Simulation summary

ordered GaSe₀.₇₅S₀.₂₅ [C2/m] by HSE06+D3(BJ) -> calculated largest gap near EF 2.001 eV, calculated HOMO-LUMO energy gap ΔEHL 2.001 eV
Rb2ThSnS4 [P2/m], neutral Sn vacancy, 32-atom cell by HSE03 (remark: doubtful) -> calculated largest gap near EF 1.152 eV
InGa3Al4As8 [Pm], neutral As-on-Ga antisite (site 2 of 3), 32-atom cell by MN12-SX -> calculated largest gap near EF 0.219 eV, calculated HOMO-LUMO energy gap ΔEHL 0.219 eV
TlNa₂As [P2₁/m], neutral Na(Tl), 32-atom simulation cell by GW (G₀W₀@r2SCAN) -> calculated largest gap near EF 0.730 eV, calculated HOMO-LUMO energy gap ΔEHL 0.730 eV
AsP, Pb(As) in a sheet, 1/16 substitution by HSE06 hybrid DFT (remark: doubtful: a missing or small moment may come from starting with too little spin, or none) -> calculated largest gap near EF 1.768 eV, calculated HOMO-LUMO energy gap ΔEHL 0.000 eV
GaInS₃ [P6₁] by HSE06 hybrid DFT -> calculated largest gap near EF 3.174 eV, calculated HOMO-LUMO energy gap ΔEHL 3.174 eV [lab value: band gap 2.73 eV (imaging spectroscopic ellipsometry)]
Na2PbI4 [Cmmm], Ga substituting for Pb, 1 in 4 by rMS-RPBEl -> calculated largest gap near EF 1.761 eV, calculated HOMO-LUMO energy gap ΔEHL 0.263 eV
In₃BN₄ [P6₃mc], C(N) (site 1 of 2), 1/16 substitution by HSE06 hybrid DFT -> calculated largest gap near EF 0.398 eV, calculated HOMO-LUMO energy gap ΔEHL 0.000 eV
wurtzite magnesium selenide, Ir(Mg), 1/36 substitution by vdW-DF -> calculated largest gap near EF 0.794 eV, calculated HOMO-LUMO energy gap ΔEHL 0.794 eV [lab value: undoped MgSe (zinc blende, F-43m): band gap 4.05 eV (300 K)]
Al₄Mn₃YO₁₂ [Im3̄] by DSH (remark: not the ground state) -> calculated largest gap near EF 5.450 eV, calculated HOMO-LUMO energy gap ΔEHL 5.450 eV, maximum site-projected spin moment 3.965 μB
Al3B5N5P3 [Cm] by DD-PBE0 -> calculated largest gap near EF 1.778 eV, calculated HOMO-LUMO energy gap ΔEHL 1.778 eV
K₂P₂O₅F₂ [C2/c] by HSE12 -> calculated largest gap near EF 7.644 eV, calculated HOMO-LUMO energy gap ΔEHL 7.644 eV
Ga₃B₄P₇ [I4̄m2], Sn(B) (site 1 of 2), 12.5% Sn substitution by HSE06 hybrid DFT -> calculated largest gap near EF 0.708 eV, calculated HOMO-LUMO energy gap ΔEHL 0.000 eV
SnTe (tin monotelluride) [Pnma], Se(Te), 12.5% Se substitution by r2SCANh -> calculated largest gap near EF 0.790 eV, calculated HOMO-LUMO energy gap ΔEHL 0.790 eV [lab value: undoped SnTe (phase not stated): band gap 0.3 eV (4 K, approximate)]
wurtzite-derived Mg₂PN₃, Sb(Mg), 6.25% Sb substitution by HSE06 hybrid DFT -> calculated largest gap near EF 1.455 eV, calculated HOMO-LUMO energy gap ΔEHL 1.455 eV, total spin moment per cell 1 μB, maximum site-projected spin moment 0.175 μB [lab value: undoped Mg2PN3 (Cmc21): band gap 5.0 eV (powder, diffuse reflectance)]
CdZn2O3 [Pm], neutral O vacancy (site 1 of 6), 24-atom cell by DSH -> calculated largest gap near EF 2.359 eV, calculated HOMO-LUMO energy gap ΔEHL 2.359 eV
GaAl2N3 [P4/nmm], P substituting for N (next to 5 Al and 1 Ga), 1 in 24 by GW (G₀W₀@r2SCAN) -> calculated largest gap near EF 2.704 eV, calculated HOMO-LUMO energy gap ΔEHL 2.704 eV [lab value: GaAl2N3 (alloy, P63mc): band gap 4.87 eV (film, optical transmittance and reflectance)]
Pt₄SnS₁₀ [C2/m] by optB88-vdW -> calculated largest gap near EF 0.920 eV, calculated HOMO-LUMO energy gap ΔEHL 0.920 eV
chalcopyrite AGS [I4̄2d], Te(Ga), 1/8 substitution by r2SCAN+rVV10 -> calculated largest gap near EF 0.534 eV, calculated HOMO-LUMO energy gap ΔEHL 0.233 eV [lab value: undoped AgGaS2 (chalcopyrite, I-42d): band gap 2.7 eV (298 K)]
Na2CdBr4 [Cmmm], neutral Cd interstitial, 28-atom cell by HISS+SOC -> calculated largest gap near EF 2.932 eV, calculated HOMO-LUMO energy gap ΔEHL 1.583 eV
Ga18TeSe11S6 [P31m] by B1WC -> calculated largest gap near EF 1.820 eV, calculated HOMO-LUMO energy gap ΔEHL 1.820 eV
TiGeO₄ [Pmmm], N(O) (next to 3 Ge), 6.25% N substitution by HSEsol -> calculated largest gap near EF 2.880 eV, calculated HOMO-LUMO energy gap ΔEHL 2.880 eV, total spin moment per cell 1 μB, maximum site-projected spin moment 0.744 μB
ordered Cd₀.₅Hg₀.₃₇₅Zn₀.₁₂₅S [Pm], In(Hg) (site 3 of 3), 16.7% In substitution by HSE06 hybrid DFT -> calculated largest gap near EF 1.286 eV, calculated HOMO-LUMO energy gap ΔEHL 0.000 eV
Li₂PbF₆ (lithium hexafluoroplumbate(IV)) [R3], Ni(Li) (site 1 of 2), 1/8 substitution by HISS (remark: doubtful: the moment doesn't fit the electron count, so bands are partly filled on this k-mesh) -> calculated largest gap near EF 4.032 eV, calculated HOMO-LUMO energy gap ΔEHL 0.000 eV, total spin moment per cell 2 μB, maximum site-projected spin moment 1.811 μB